Calculated properties

Compound; Symmetry; Case; observed; Functional; Remark; Result
α-GaN; -; +3% shear deformation between [0001] and [1-100]; unstrained GaN (wurtzite, P63mc): band gap = 3.4 eV (at Γ); GGA-PBEsol; -; calculated band gap 1.8 eV
LiZrIrSn; F-43m; -; -; r²SCAN; -; formation energy -0.9 eV per atom
wurtzite ZnO; -; (10-10) biaxial strain, ε = +2.4%; -; LDA; -; lowest optical phonon at the zone centre (negative if imaginary) 88.92 cm⁻¹
Ca2PdSe; R-3m; -; -; B1WC; -; calculated smallest direct gap 0.907 eV
MgZn4Se3Te2; R3m; (0001) biaxial strain, ε = +2%; -; HSE06; -; strain normal to the (0001) plane -1.196 %
Cu8SeO3; F-43m; -; -; r²SCAN; -; volume 15 Å³ per atom
BaYSe2F; P4/mmm; -; -; LDA; -; hole mass (harmonic mean over directions) 0.435 m_e
RbICl2; P63/mmc; -; RbICl2 (Pnma): formation enthalpy = -491.3 kJ/mol (powder, reaction calorimetry with aqueous silver nitrate); PET-OMat-S (machine-learned potential); -; formation energy -1.3 eV per atom
TaTiNb4Si4; P4/m; -; -; PET-OMat-S (machine-learned potential); -; "transverse speed of sound in a polycrystal 3.861 km/s; elastic Debye temperature 507.7 K"
Li2CdSn; F-43m; -; a = 6.727 Å (experimental value quoted from Pobitschka and Schuster); r²SCAN; -; "density 5.253 g/cm³; mean distance to the nearest neighbour 2.930 Å; lattice constant a 6.766 Å; mean distance from the Cd site to its 8 nearest neighbours 2.930 Å"
In8N5P3; P3m1; -; -; HSE06; -; formation energy 0.1 eV per atom
Sr2CdO3; I4/mmm; -; -; EV93; -; calculated smallest direct gap 2.223 eV
CoGa2Se4; I-42m; (001) biaxial strain, ε = +0.75%; -; LDA; doubtful: the gap is so narrow that the bands may be crossed or inverted; calculated band gap 0.1 eV
ScSbO4; Cmmm; -; -; LMBJ; -; hole mass (harmonic mean over directions) 2.232 m_e
MnS; Cmc21; -; -; r²SCAN; -; calculated band gap 2.4 eV
Mg2NiAg3; R-3m; same cell size and shape as Mg2NiCu3; -; HSE06; -; density of states within about 0.2 eV of the Fermi level 0.261 states/eV per atom